{"compound": "ordered MoSSe0.5Te0.5", "system": "atomically thin sheet", "method": "HSE06 hybrid DFT", "calculated widest gap near the Fermi level [eV]": 1.822, "calculated gap between filled and empty levels [eV]": 1.822}
{"compound": "Sb2SeTe2", "space_group": "P-1", "system": "S substituting for Se (3-fold site), 1 in 6", "method": "r2SCANh", "calculated widest gap near the Fermi level [eV]": 0.612, "calculated gap between filled and empty levels [eV]": 0.612, "measured": "undoped Sb2SeTe2 (R-3m): band gap 0.34 eV (296 K, optical transmission)"}
{"compound": "VB2F8", "space_group": "C2/m", "method": "vdW-DF-C09", "calculated widest gap near the Fermi level [eV]": 1.545, "calculated gap between filled and empty levels [eV]": 1.545}
{"compound": "ordered Sc0.625In0.375N", "space_group": "Fmm2", "system": "neutral V_N defect (site 2 of 4), 32 atoms/cell", "method": "HSE06 hybrid DFT", "calculated widest gap near the Fermi level [eV]": 1.878, "calculated gap between filled and empty levels [eV]": 0.000}
{"compound": "CdPb4Te5", "space_group": "C2/m", "system": "Bi_Pb defect (site 2 of 2), 1/12 substitution", "method": "optB88-vdW", "remark": "doubtful: the k-mesh, or the interpolation on it, may be too coarse", "calculated widest gap near the Fermi level [eV]": 0.317}
{"compound": "GdH2O2Cl", "space_group": "P2_1/m", "system": "neutral V_Cl defect, 24 atoms/cell", "method": "HSE06 hybrid DFT", "calculated widest gap near the Fermi level [eV]": 4.684, "calculated gap between filled and empty levels [eV]": 0.570, "net spin moment of the cell [μB]": 27, "largest spin moment on one atom [μB]": 6.843}
{"compound": "ordered ZnSe0.5Te0.5", "space_group": "Cm", "system": "S_Te defect (site 2 of 3), 1/9 substitution", "method": "GW (G0W0@r2SCAN)", "calculated widest gap near the Fermi level [eV]": 1.962, "calculated gap between filled and empty levels [eV]": 1.962, "measured": "undoped ZnSe0.5Te0.5 (alloy, F-43m): band gap 2.12 eV"}
{"compound": "In2S3", "space_group": "R-3c", "system": "Bi substituting for In, 1 in 16", "method": "HSE06 hybrid DFT", "calculated widest gap near the Fermi level [eV]": 1.324, "calculated gap between filled and empty levels [eV]": 1.324, "measured": "undoped In2S3 (β, I41/amd): band gap 2.1 eV (indirect)"}
{"compound": "Mg3Cd3S4Te2", "space_group": "Cm", "system": "neutral S vacancy (site 3 of 4), 36-atom cell", "method": "r2SCAN+D3(BJ)", "calculated widest gap near the Fermi level [eV]": 1.318, "calculated gap between filled and empty levels [eV]": 1.318}
{"compound": "Ag2HgBr2I2", "space_group": "P2", "system": "neutral Ag vacancy (site 1 of 2), 28-atom cell", "method": "DFT-LDA", "calculated widest gap near the Fermi level [eV]": 0.988, "calculated gap between filled and empty levels [eV]": 0.000}
{"compound": "Hg3Cs2Ge2S8", "space_group": "P-1", "system": "neutral V_Ge defect, 30 atoms/cell", "method": "RS-DDH", "calculated widest gap near the Fermi level [eV]": 2.792, "calculated gap between filled and empty levels [eV]": 2.792}
{"compound": "rhombohedral Bi2Se3", "space_group": "R-3m", "system": "Lu substituting for Bi, 1 in 14", "method": "HISS", "calculated widest gap near the Fermi level [eV]": 1.183, "calculated gap between filled and empty levels [eV]": 1.183, "measured": "undoped Bi2Se3 (tetradymite, R-3m): band gap 0.27 eV (298 K)"}
{"compound": "Mg3Pb5S7Se", "space_group": "Cm", "method": "HSE03", "calculated widest gap near the Fermi level [eV]": 0.331, "calculated gap between filled and empty levels [eV]": 0.331}
{"compound": "ordered Sc0.5In0.375Al0.125N", "space_group": "Pmm2", "system": "C_N defect (site 3 of 6), 1/16 substitution", "method": "HSE06 hybrid DFT", "calculated widest gap near the Fermi level [eV]": 1.046, "calculated gap between filled and empty levels [eV]": 0.000}
{"compound": "Cr2MgTe4", "space_group": "I4_1/amd", "system": "Ti_Cr defect, 1/8 substitution", "method": "HSE06 hybrid DFT", "calculated widest gap near the Fermi level [eV]": 0.575, "calculated gap between filled and empty levels [eV]": 0.575, "net spin moment of the cell [μB]": 22, "largest spin moment on one atom [μB]": 3.299}
{"compound": "ZnGa2SSe3", "space_group": "P1", "system": "Hg substituting for Zn, 1 in 5", "method": "mBJ", "calculated widest gap near the Fermi level [eV]": 2.582, "calculated gap between filled and empty levels [eV]": 2.582}
{"compound": "InYO3", "space_group": "Pnma", "system": "Ag_In defect, 1/8 substitution", "method": "DD-PBE0", "calculated widest gap near the Fermi level [eV]": 2.712, "calculated gap between filled and empty levels [eV]": 2.712, "measured": "undoped InYO3 (P63cm): band gap 3.8 eV (powder, diffuse reflectance edge)"}
{"compound": "PbCO2Cl", "space_group": "C2/m", "system": "P_C defect, 1/8 substitution", "method": "r2SCAN meta-GGA", "remark": "doubtful: the cell's symmetry or starting geometry may have kept it from a lower structure", "calculated widest gap near the Fermi level [eV]": 1.968, "calculated gap between filled and empty levels [eV]": 0.895}
{"compound": "cation-ordered rocksalt NbLi3O4", "system": "Ga_Nb defect, 1/4 substitution", "method": "HSE06 hybrid DFT", "calculated widest gap near the Fermi level [eV]": 3.389, "calculated gap between filled and empty levels [eV]": 2.106, "net spin moment of the cell [μB]": 2, "largest spin moment on one atom [μB]": 0.603}
{"compound": "HgZn7Se8", "space_group": "Pm", "method": "PBE0", "calculated widest gap near the Fermi level [eV]": 2.357, "calculated gap between filled and empty levels [eV]": 2.357}
{"compound": "HgZn5S3Se3", "space_group": "Pmm2", "system": "neutral Se vacancy (site 1 of 3), 24-atom cell", "method": "HSEsol+SOC", "calculated widest gap near the Fermi level [eV]": 2.260, "calculated gap between filled and empty levels [eV]": 2.260}
{"compound": "Ga7P4As3", "space_group": "Cm", "system": "neutral As-on-P antisite (site 2 of 4), 42-atom cell", "method": "TPSSh", "calculated widest gap near the Fermi level [eV]": 1.864, "calculated gap between filled and empty levels [eV]": 1.864}
{"compound": "post-perovskite MgGeO3", "system": "Fe_Ge defect, doped with 16.7% iron", "method": "LC-ωPBE", "remark": "doubtful: the run may have ended in a false, metastable or unconverged electronic or spin state", "calculated widest gap near the Fermi level [eV]": 8.850, "calculated gap between filled and empty levels [eV]": 8.850, "net spin moment of the cell [μB]": 2, "largest spin moment on one atom [μB]": 1.805, "measured": "undoped MgGeO3 (Pbca): optical gap 5.68 eV (polycrystal, 295 K, diffuse reflectance)"}
{"compound": "ordered Cd0.25Zn0.75S0.5Se0.5", "space_group": "Amm2", "system": "As_S defect (next to 2 Cd and 2 Zn), doped with 12.5% arsenic", "method": "HSE06 hybrid DFT", "remark": "doubtful: the run may have ended in a false, metastable or unconverged electronic or spin state", "calculated widest gap near the Fermi level [eV]": 1.601, "net spin moment of the cell [μB]": 0.000, "largest spin moment on one atom [μB]": 0.000}